Computed values

With DFT-PBEsol, we obtain for GdInO3 [P3m1] (1 + 1 superlattice) a magnetic moment of 1.40 μB per atom.
Calculations on tetragonal Hf4Fe3Ir [P4/mmm] with DFT-PBEsol yield a magnetic moment of 0.10 μB per atom.
With DFT-r2SCAN, we obtain for MgMnW2O8 [P-1] (2 + 2 superlattice) (remark: not the ground state) a magnetic moment of 0.42 μB per atom.
With SOGGA, we obtain for GdCuSi [P63/mmc] a magnetic moment of 2.36 μB per atom. When GdCuSi (AlB2 type, P6/mmm) is measured, the saturation moment per atom is 2.3 μB.
Calculations on a sheet of Mn2SSe2 with DFT (LDA) yield a magnetic moment of 1.29 μB per atom.
With AM05, we obtain for Heusler TiFe2Al a magnetic moment of 0.23 μB per atom. In the lab, TiFe2Al (phase not stated) shows a saturation moment per atom of 0.0275 μB (4.2 K).
With rVV10, we obtain for an atomically thin sheet of MnSeTe (two layers, turned 180°, Se over Se) a magnetic moment of 0.97 μB per atom.
Calculations on tetragonal VSnO4 [P-42_1m] (2 + 2 superlattice) with DFT-HSE06 yield a magnetic moment of 0.17 μB per atom.
Calculations on rhombohedral Sc4CoZnAl2 [R-3m] with BEEF-vdW yield a magnetic moment of 0.08 μB per atom.
With DFT-HSE06, we obtain for CrWMn2O8 [C2/m] (2 + 2 superlattice) a magnetic moment of 0.83 μB per atom.
With DFT-r2SCAN, we obtain for monoclinic Ba2Mg4CoPt [C2/m] (2 + 2 superlattice) a magnetic moment of 0.18 μB per atom.
Calculations on TiWSi2O8 [Imm2] (1 + 1 superlattice) with DFT-r2SCAN yield a magnetic moment of 0.03 μB per atom.
Calculations on trigonal TiCrMo2C2N2 [P3m1] (1 + 1 superlattice) with DFT-HSE06 yield a magnetic moment of 0.13 μB per atom.
Calculations on tetragonal MgZrCo2Ni2 [P-4m2] (2 + 2 superlattice) with DFT-PBEsol yield a magnetic moment of 0.24 μB per atom.
With BEEF-vdW, we obtain for Ca2Co3Pb [R-3m] a magnetic moment of 0.55 μB per atom.
With DFT-PBEsol, we obtain for monoclinic Ce2CuAgO2S2 [P2_1/m] (2 + 2 superlattice) a magnetic moment of 0.19 μB per atom.
Calculations on orthorhombic Zr2CuRh [Cmmm] (2 + 2 superlattice) with DFT-PBEsol yield a magnetic moment of 0.01 μB per atom.
Calculations on monoclinic CrMnAsP [P2_1] (2 + 2 superlattice) with HSE12 yield a magnetic moment of 1.10 μB per atom.
With DFT (LDA), we obtain for orthorhombic Co2Cu3Pd3 [Pmmm] (1 + 1 superlattice) a magnetic moment of 0.56 μB per atom.
With vdW-DF2, we obtain for orthorhombic LuScMn2Ru2Si4 [C222] a magnetic moment of 0.54 μB per atom.
Calculations on MnRh5 [Cmmm] with DFT-r2SCAN yield a magnetic moment of 0.33 μB per atom.
Calculations on tetragonal FeRuPt [I4mm] with DFT-r2SCAN (remark: not the ground state; doubtful) yield a magnetic moment of 0.78 μB per atom.
With DFT (LDA), we obtain for cubic Co2FeGa [Fm-3m] a magnetic moment of 1.22 μB per atom. In the lab, Co2FeGa (Fm-3m) shows a saturation moment per atom of 1.292 μB.
Calculations on HfVSe2S2 [P3m1] (4 + 4 superlattice) with rMS-RPBEl yield a magnetic moment of 0.18 μB per atom.
With DFT-r2SCAN, we obtain for monoclinic Am2O2BrCl [P2_1/m] (2 + 2 superlattice) a magnetic moment of 2.00 μB per atom.
With DFT-HSE06, we obtain for tetragonal europium hydride chloride [P4/nmm] a magnetic moment of 2.33 μB per atom.
With DFT-r2SCAN, we obtain for hexagonal Ni3Pd3Cd2 [P-6m2] (1 + 1 superlattice) a magnetic moment of 0.30 μB per atom.
Calculations on orthorhombic Lu2MnNi2 [Immm] with DFT-r2SCAN yield a magnetic moment of 0.80 μB per atom.
With DFT-r2SCAN, we obtain for rhombohedral Ti2Co3Ir3 [R-3m] (2 + 2 superlattice) a magnetic moment of 0.59 μB per atom.
Calculations on Mg2Cd2CoCu3 [P4/mmm] (2 + 2 superlattice) with HSEsol (remark: doubtful: differences from other cells or methods may come from unequal k-meshes, smearings or other settings) yield a magnetic moment of 0.22 μB per atom.
Calculations on Fe4Co2SiGe [P-4m2] (1 + 1 superlattice) with DFT (LDA) yield a magnetic moment of 1.20 μB per atom.
With DFT-PBEsol, we obtain for V2FeRu [Pmma] (4 + 4 superlattice) a magnetic moment of 0.25 μB per atom.